gamma′-Co₃Nb by WC (remark: without LO-TO splitting) => highest Γ-point phonon frequency 267 1/cm
rhombohedral AsGa₃InSb₃ (R3m, no. 160), -4.5% (0001) biaxial strain, out-of-plane dimension fixed by PET-OMat-S (machine-learned potential) (remark: without LO-TO splitting) => highest Γ-point phonon frequency 257 1/cm
trigonal CaO₆Zn₅ (P31m, no. 157) by PET-MAD-S 1.6+D3(BJ) (machine-learned potential) (remark: without LO-TO splitting) => highest Γ-point phonon frequency 598 1/cm
chalcopyrite CuGaSe2 (I-42d), +1% biaxial strain in the (100) plane, other dimensions held by HSE06 (remark: without LO-TO splitting) => highest Γ-point phonon frequency 241 1/cm [lab value: unstrained CuGaSe2 (I-42d): highest zone-centre phonon = 257 cm⁻¹ (polarised infrared reflectivity)]
tetragonal CdSc₂Si₂ (P4/mbm, no. 127) by PET-OMAD-S (machine-learned potential) (remark: without LO-TO splitting) => highest Γ-point phonon frequency 446 1/cm
tetragonal Ir₂RhV (P4/mmm, no. 123), (110) plane strained biaxially by -1% by HSE06 (remark: without LO-TO splitting) => highest Γ-point phonon frequency 251 1/cm
Sr2LuSbO6 (C2/m), on the lattice of Sr2LuBiO6 by PBEsol (remark: without LO-TO splitting) => highest Γ-point phonon frequency 683 1/cm
triclinic AgCuGeS₃SeSr (P1, no. 1) by PET-OMat-S (machine-learned potential) (remark: without LO-TO splitting) => highest Γ-point phonon frequency 367 1/cm
tetragonal OSc₂Y₂ (P4/mmm, no. 123) by BEEF-vdW (remark: without LO-TO splitting) => highest Γ-point phonon frequency 416 1/cm
monoclinic Ca₂LuO₆W (C2/m, no. 12), constrained to the Sr₂LuWO₆ lattice by PET-OMAD-S (machine-learned potential) (remark: without LO-TO splitting) => highest Γ-point phonon frequency 704 1/cm
ZrV3C4 (Pm-3m) by HSE06 (remark: without LO-TO splitting) => highest Γ-point phonon frequency 831 1/cm
stannite CCdTS, at a pressure of 1.5 GPa by PBEsol (remark: without LO-TO splitting) => highest Γ-point phonon frequency 348 1/cm